DFT (LDA) gives orthorhombic MnNiPdPt (Pmmm) a net magnetization of 1.1 μ_B/atom.
DFT (PBE) gives hexagonal IrPt6Rh (P-6m2) (under biaxial strain of -3.6% in the (0001) plane) a D(E) averaged from about 0.2 eV below to about 0.2 eV above EF of 1.535 states/eV per atom.
DFT (PBEsol) predicts that B2 RuTi (Pm-3m) (under an applied pressure of 1.5 GPa) has a D(E) averaged from about 0.2 eV below to about 0.2 eV above EF of 0.254 states/eV per atom, an avg. Fermi velocity vF of 7.413 10⁵ m/s and a melting point of 2556 K. Experiment gives RuTi (CsCl type, Pm-3m) at ambient pressure a melting point of 2130 °C (congruent, assessed from thermal analysis).
DFT (PBE) gives C15 Al2Ca a D(E) averaged from about 0.2 eV below to about 0.2 eV above EF of 0.474 states/eV per atom and a relative energy vs. the P6/mmm polymorph of -74.43 meV per atom.
DFT (PBEsol) predicts that wurtzite mercury(II) sulfide (P63mc) (initial structure: wurtzite) has a ΔHf of -0.2 eV/atom. Experimentally, HgS (phase not stated) has a formation enthalpy of -58.16 kJ/mol (298 K).
DFT (PBE) gives FeSi2 (P4/mmm) an atomic volume of 13 Å3/atom. Experimentally, it has a volume of 12.47 Å³/atom (diffraction).
DFT (r2SCAN) gives tetragonal CNTi2 (P4/mmm) a ΔHf of -1.5 eV/atom.
rev-vdW-DF2 predicts that rhombohedral As2GeS2Te2 (R3m) has an atomic volume of 24 Å3/atom.
PBE+SOC gives a sheet of SnSb2Te4 (-0.8% biaxial strain in its plane) an ionization potential (IP) of 4.8 eV.
SevenNet-0 (machine-learned potential) predicts that orthorhombic Al3B5C (Amm2) has an atomic volume of 9 Å3/atom.
DFT (r2SCAN) predicts that BaCaTi2O6 (P4/mmm) has a computed minimum direct band gap of 2.403 eV.
DFT (PBE) predicts that trigonal Mg8S4Se3Te (P3m1) (under biaxial strain of +1.5% in the (0001) plane) has an εzz (z normal to the (0001) plane) of -1.150 %.
DFT (PBE) gives monoclinic C6Si5Sn (C2) (under an applied pressure of 20 GPa) a direction-averaged hole mass mh (harmonic mean) of 0.565 m0.
PBE+D3(BJ) predicts that hexagonal S4WZr (P-6m2) has a cell length a of 3.332 Å, a c of 12.07 Å, a theoretical density of 5.771 g/cc, a nearest-neighbor distance averaged over all atoms of 2.485 Å, a shortest Zr–neighbor distance in the first coordination shell of 2.523 Å and a longest Zr bond length in the first coordination shell of 2.523 Å.
HSE06+D3(BJ) gives Ag2MgHgAs2S6 (P1) a computed band gap of 2.4 eV.
PW91 predicts that Ga3Al3As2Sb4 (Cm) (remark: doubtful: it includes the strain energy of another functional's geometry) has a ΔHf of -0.2 eV/atom.
GFN1-xTB (tight binding) predicts that monoclinic GeHfN8Si4 (Pm) has a bulk modulus of 125 GPa.
DFT (PBE) gives orthorhombic Au2In2SbSn (Pmm2) a computed band gap of 0.0 eV.
DFT (PBEsol) gives rock-salt HfN (Fm-3m) (on the lattice of ScN) (remark: doubtful) a bulk modulus of 309 GPa. As measured, unstrained HfN (rock salt, Fm-3m) has a bulk modulus of 306 GPa (from single-crystal elastic constants).
PBEsol+D3(BJ) gives CaMg2AsBi (P3m1) a direction-averaged hole mass mh (harmonic mean) of 0.155 m0.
PET-OMat-S (machine-learned potential) gives trigonal C2SiW (P3m1) a bulk modulus of 217 GPa.
MACE-MPA-0 (machine-learned potential) gives RhNiCuAl (P4mm) (remark: doubtful: it relaxed to a cell whose proportions differ from the given one's by over 8%; without LO-TO splitting) a top zone-centre optical mode of 276 1/cm.
WC gives a 2D slab of GeNb2O2 a vacuum work function of 5.2 eV.
HSE06@PBE gives a 2D slab of magnesium diiodide (MgI2) (+1.6% in-plane uniaxial strain perpendicular to the shortest lattice vector) an electron affinity (EA) of 2.4 eV.
GFN1-xTB (tight binding) gives hexagonal MoSe4W (P-6m2) (under biaxial strain of -2% in the (0001) plane) (remark: doubtful: it relaxed to a cell whose proportions differ from the given one's by over 8%; without LO-TO splitting) a top zone-centre optical mode of 313 1/cm.
rev-vdW-DF2 gives δ-niobium(III) nitride an atomic volume of 11 Å3/atom. Measurements on NbN (Fm-3m) find a volume of 10.50 Å³/atom (diffraction).
DFT (PBEsol) predicts that NZP-type CaO24P6Ti4 (uniaxial strain ε = +2.25% along [0001]) has a strain energy of 1.802 meV per atom and a uniaxial stress (tension positive) of 2.051 GPa.
MACE-MPA-0 (machine-learned potential) predicts that SrYPd4C4 (F222) has a frequency of the lowest Γ-point optical mode (negative values denote imaginary frequencies) of -78.72 1/cm.
revPBE gives rhombohedral Br3Cl3K2Ru (R3m) (+3% biaxial (0001) strain at constant perpendicular cell length) a net magnetization of 0.2 μ_B/atom.
GW (G₀W₀@PBE) predicts that galena (lead monosulfide) (uniaxial strain ε = +2.4% along [111]) has a computed band gap of 0.7 eV. In experiments on unstrained PbS (Fm-3m), the band gap is 0.41 eV (bulk).
DFT (PBE) gives Ga4SbP3As2 (Cm) a computed minimum direct band gap of 0.596 eV.
rVV10 gives hexagonal CrNbS4 (P-6m2) (under an applied pressure of 8 GPa) (remark: doubtful) a D(E) averaged from about 0.2 eV below to about 0.2 eV above EF of 0.450 states/eV per atom.